DFT results

| Crystal | Space group | Case | Method | Remark | Result | measured |
|---|---|---|---|---|---|---|
| ZrTa3B4 | Pmm2, #25 | - | GAM | - | near-Fermi-level density of states (DOS, window half-width ≈ 0.2 eV) 0.223 states/eV per atom | - |
| Pt5In | P-62m, #189 | - | mBEEF | - | calculated band gap 0.00 eV | - |
| Zr4CoCu | Cmmm, #65 | - | MACE-MPA-0 (machine-learned potential) | without LO-TO splitting | highest phonon wavenumber at q = 0 (without LO–TO splitting) 185 cm⁻¹ | - |
| TaTiCo4Al4 | Cmmm, #65 | - | rVV10+SOC | doubtful: it includes the strain energy of another functional's geometry | excess enthalpy over a mechanical mixture of I4/mmm TiCo2Al2 and I4/mmm TaCo2Al2 -6.771 meV atom⁻¹ | - |
| Ti3Cu | Pm-3n, #223 | - | EAM (force field) | - | shear modulus (VRH average) 26.42 GPa; E_VRH 72.59 GPa; C11 210.4 GPa; C12 38.64 GPa; C44 8.54 GPa; ν (Hill average) 0.374 | - |
| Cd2ZnSeTe2 | Imm2 | - | PBEsol | - | heat of formation -0.43 eV per atom | - |
| Mg2AgAlS4 | I-42m, #121 | - | r2SCAN | without LO-TO splitting | highest phonon wavenumber at q = 0 (without LO–TO splitting) 438 cm⁻¹ | - |
| B2 AlRu | Pm-3m | - | LDA | - | bulk modulus K 232 GPa | bulk modulus 208 GPa (polycrystal, experimental column of Table 8) |
| VPt | P21/m | - | LDA | - | calculated band gap 0.00 eV | - |
| Nb4Au | Fmmm | - | PET-OMAD-S (machine-learned potential) | - | wavenumber of the lowest-lying optical phonon at the Brillouin zone centre (negative if imaginary) 37.99 cm⁻¹ | - |
| LiAg2SbS4 | I-4, #82 | -0.5% [110] uniaxial strain | r2SCAN | without LO-TO splitting | highest phonon wavenumber at q = 0 (without LO–TO splitting) 364 cm⁻¹ | - |
| CdIn4P4Se | R3m | - | WC | doubtful: it includes the strain energy of another functional's geometry | heat of formation -0.27 eV per atom | - |
| beta-Al2TiO5 | Cmcm | +1% uniaxial strain along [001] | PBEsol | - | wavenumber of the lowest-lying optical phonon at the Brillouin zone centre (negative if imaginary) 159.8 cm⁻¹; relative permittivity εr (electronic contribution, averaged over directions) 4.160; long-wavelength index of refraction (isotropic average) 2.040 | unstrained Al2TiO5 (orthorhombic, Cmcm): refractive index 2.04 (at 589 nm, greatest principal value) |
| TiSn3S3Se5 | P3m1 | - | r2SCAN+D3(BJ) | without LO-TO splitting | highest phonon wavenumber at q = 0 (without LO–TO splitting) 337 cm⁻¹ | - |
| BeZnB | F-43m | - | r2SCAN | - | heat of formation 0.26 eV per atom | - |
| HfMoP | P-62m, #189 | in the unit cell of HfTiP | HSE06 | - | near-Fermi-level density of states (DOS, window half-width ≈ 0.2 eV) 0.309 states/eV per atom | - |